Simulation summary

With LDA, we obtain for ordered PbS0.5Te0.5 (space group P4/mmm) a volume of 29.4 Å³ per atom. Calculations on Hf2MoMn3 (space group R-3m) with vdW-DF-C09 yield a density of states within about 0.2 eV of the Fermi level of 0.834 states/eV per atom, a spin polarisation near the Fermi level of 27.42 % and a largest spin moment on one atom of 1.194 μB. Calculations on WCu7 (space group Fm-3m) with r2SCAN yield an energy of formation of 0.36 eV per atom. With PBEsol+SOC, we obtain for hcp Co (space group P63/mmc) (spins up-up-down-down) a density of states within about 0.4 eV of the Fermi level of 1.577 states/eV per atom, a largest spin moment on one atom of 1.354 μB, a largest orbital moment on one atom, in size of 0.062 μB and an energy relative to the parallel start of 114.0 meV per Co atom. In the lab, Co (P63/mmc) shows an ordered moment of 1.71 μB (powder, for Co). Calculations on Nb5Cu3 (space group P4/mmm) with BEEF-vdW yield a volume of 16.1 Å³ per atom. With r²SCAN+D3(BJ), we obtain for C4H9NO2Se (space group P-1) (remark: doubtful) a hole mass (harmonic mean over directions) of 2.644 m_e. With SevenNet-l3i5 (machine-learned potential), we obtain for ordered Hf0.5Zr0.5SnAs (space group Ima2) a transverse speed of sound in a polycrystal of 1.827 km/s and an elastic Debye temperature of 222.4 K. With r2SCAN, we obtain for Rb2SiH6 (space group Fm-3m) a hole mass (harmonic mean over directions) of 1.462 m_e. With r2SCAN, we obtain for NpNi2Si2 (space group I4/mmm) a density of states within about 0.4 eV of the Fermi level of 1.001 states/eV per atom and a largest spin moment on one atom of 3.371 μB. With PBEsol+DMFT, we obtain for FePt2Ge (space group Fm-3m) a largest lasting moment of a d shell in the paramagnet of 2.726 μB and a largest instantaneous moment of a d shell of 2.867 μB. With HSEsol+SOC, we obtain for TiNiGe4 (space group F222) a density of states within about 0.2 eV of the Fermi level of 0.367 states/eV per atom. With r2SCAN, we obtain for Nb2PtNi (space group P2_1/m) (keeping the Hf2PtNi lattice) a mean distance to the nearest neighbour of 2.653 Å and a mean distance from the Nb site to its 7 nearest neighbours of 2.771 Å. With WC, we obtain for ordered Hf0.5Ti0.5O2 (space group Cmmm) a computed smallest direct gap of 2.238 eV. With PBEsol, we obtain for Sc3N (space group R-3c) ((10-10) biaxial strain, ε = -0.5%) a computed band gap of 0.00 eV. Calculations on MnAl (space group Pm-3m) ((110) biaxial strain, ε = +1%) with SevenNet-l3i5 (machine-learned potential) yield an energy relative to the unstrained cell of 1.649 meV/atom and a mean in-plane stress, positive in tension of 1.982 GPa. Calculations on Ba3SrRh2O9 (space group P-3m1) with PET-OMat-S (machine-learned potential) yield a lowest optical phonon at the zone centre (negative if imaginary) of -117.8 cm⁻¹. Calculations on Rb3CrO8 (space group I-42m) with SevenNet-0+D3(BJ) (machine-learned potential) yield a shear modulus (Hill average) of 9.89 GPa, a Young's modulus (Hill average) of 26.62 GPa, an elastic constant C11 of 49.25 GPa, an elastic constant C12 of 32.31 GPa, an elastic constant C13 of 14.44 GPa and an elastic constant C33 of 42.81 GPa. With PBEsol, we obtain for W6CoPtNi4 (space group Amm2) ((100) biaxial strain, ε = -3%) a computed band gap of 0.00 eV. With MS0, we obtain for CaYSe2 (space group P4/mmm) an energy of formation of -1.99 eV per atom. With AM05, we obtain for ordered OsAl1.5Ga0.5 (space group C2) a mean electron mass of 0.54 electron masses. Calculations on ScBN2 (space group P3m1) with DD-PBE0 yield a computed smallest direct gap of 2.951 eV. With r²SCAN+D3(BJ), we obtain for ordered SnS1.5Se0.5 (space group P-1) a hole mass (harmonic mean over directions) of 1.762 m_e. Calculations on BaMoF6 (space group R-3) (+1.12% shear strain between [11-20] and [0001]) with PBEsol yield a spin polarisation near the Fermi level of 100 %, a largest spin moment on one atom of 1.676 μB, an energy relative to the unstrained cell of 0.181 meV/atom and a shear stress of 0.306 GPa. With PBEsol, we obtain for TiSn2TaO6 (space group Fm-3m) a volume of 12.5 Å³ per atom. Calculations on ordered CdS0.25Se0.75 (space group Pmm2) with PBEsol yield a mean electron mass of 0.06 electron masses. Calculations on Ni3Pt5Si4 (space group I-42m) (I-42m ordering, 42% unlike pairs) with PET-OMat-S (machine-learned potential) yield a volume of 14.6 Å³ per atom. With r2SCAN, we obtain for Co4FePtNi12 (space group P-1) (+2% uniaxial deformation along [100], cell otherwise fixed) a density of states within about 0.4 eV of the Fermi level of 0.948 states/eV per atom, a spin polarisation near the Fermi level of -70.10 %, a largest spin moment on one atom of 3.118 μB, an energy relative to the unstrained cell of 4.921 meV/atom and a uniaxial stress, positive in tension of 6.910 GPa. Calculations on SrMgAl4 (space group F-43m) with MACE-MPA-0 (machine-learned potential) yield a longitudinal speed of sound in a polycrystal of 5.294 km/s, a transverse speed of sound in a polycrystal of 2.669 km/s and an elastic Debye temperature of 321.6 K. Calculations on LiNbO3-type ZnTiO3 with rigid-ion Morse (force field) yield a volume of 10.1 Å³ per atom. Calculations on Cu2InGa4 (space group C2/m) (-3% biaxial strain in the (100) plane) with vdW-DF-cx yield a density of states within about 0.2 eV of the Fermi level of 0.317 states/eV per atom. With PET-OMat-S (machine-learned potential), we obtain for KFeO3 (space group Pm-3m) (keeping the KOsO3 lattice) a bulk modulus of 91 GPa. Calculations on PbHfS3 (space group R3c) with r2SCAN (remark: doubtful) yield a mean electron mass of 0.43 electron masses.